First-principles data

According to PBEsol, orthorhombic AuGe4Rb3 (Pmmn, no. 59) has a V/N of 32 A^3/atom. In the lab, it shows a volume of 32.68 Å³/atom (diffraction).
According to LDA, tetragonal FeMn4Ta5 (P4/mmm, no. 123) has a V/N of 14 A^3/atom.
At the PBEsol level, orthorhombic Fe5Ru4Si3 (Imm2, no. 44) shows a V/N of 12 A^3/atom.
According to rVV10, triclinic C6H4ClBi3 (P-1, no. 2) has a V/N of 17 A^3/atom.